Calculated properties

1. YLu$_{3}$Co$_{4}$ (Cm): r2SCAN meta-GGA atomic volume 18.8 Å^3/atom
2. Ca$_{3}$Ga$_{2}$O$_{6}$ (I4/mmm), under an applied pressure of 6 GPa: MS-PBEl atomic volume 12.1 Å^3/atom
3. cristobalite-type BAsO$_{4}$, ε$_{biax}$ = -1.2% in the (110) plane: DFT-LDA atomic volume 10.6 Å^3/atom; vs measured: unstrained BAsO4 (I-4): volume 11.26 Å³/atom (diffraction)
4. In$_{2}$Al$_{2}$P$_{3}$As (Amm2): r2SCAN meta-GGA atomic volume 23.6 Å^3/atom
5. Ag$_{2}$ZnSiSe$_{2}$S$_{2}$ (C2): PET-MAD-S 1.6 (machine-learned potential) atomic volume 22.4 Å^3/atom
6. TaRu2Ag (I-4m2): r²SCAN-L atomic volume 15.5 Å^3/atom
7. ordered AlAs$_{0.75}$Sb$_{0.25}$ (Amm2): GGA-PBEsol atomic volume 24.4 Å^3/atom
8. GeSi$_{5}$ (I-4m2), under uniaxial strain of -3% in the [110] direction: GGA-PBEsol atomic volume 20.2 Å^3/atom
9. Al$_{2}$GaAsP$_{2}$ (I-4m2): r2SCAN meta-GGA atomic volume 21.2 Å^3/atom
10. ordered Sc$_{2}$In$_{0.5}$Al$_{0.5}$ (P-6m2): HSE06 hybrid DFT atomic volume 22.3 Å^3/atom
11. RaAg$_{2}$Cl$_{6}$ (Immm): GGA-PBEsol atomic volume 26.3 Å^3/atom
12. Pt$_{2}$B (Pnnm): r2SCAN meta-GGA atomic volume 13.1 Å^3/atom
13. chalcopyrite ZnSnP2 (I-42d): PET-OMat-S (machine-learned potential) atomic volume 23.2 Å^3/atom
14. WSnS4 (P-6m2): r²SCAN+D3(BJ) atomic volume 20.1 Å^3/atom
15. Pb$_{4}$HgS$_{5}$ (I4): DFT-LDA (remark: doubtful) atomic volume 24.3 Å^3/atom
16. ordered InP$_{0.4}$Sb$_{0.6}$ (I-4m2): HSEsol atomic volume 30.1 Å^3/atom
17. BaCaZnBi2 (Cmc21): GGA-PBEsol atomic volume 32.0 Å^3/atom
18. BeCdSn2P4 (I-4): PET-OMat-S (machine-learned potential) atomic volume 23.0 Å^3/atom
19. 1T-HfSe$_{2}$ (P-3m1), ε$_{biax}$ = -0.75% in the (0001) plane: PET-OMat-S+D3(BJ) (machine-learned potential) atomic volume 24.0 Å^3/atom
20. CaMgZnAl (F-43m), under an applied pressure of 1.5 GPa: HSE06 hybrid DFT atomic volume 20.8 Å^3/atom
21. hcp Ca (P6$_{3}$/mmc): DFT-LDA atomic volume 38.2 Å^3/atom; vs measured: Ca (Fm-3m): volume 43.34 Å³/atom (diffraction)
22. Ca2ZrSnN4 (P2/m): HSE12s atomic volume 13.0 Å^3/atom
23. Ba$_{2}$ZrSnO$_{6}$ (Fm-3m): rigid-ion Morse (force field) atomic volume 14.4 Å^3/atom
24. Si2CN4 (Aea2): HSE06 hybrid DFT atomic volume 13.2 Å^3/atom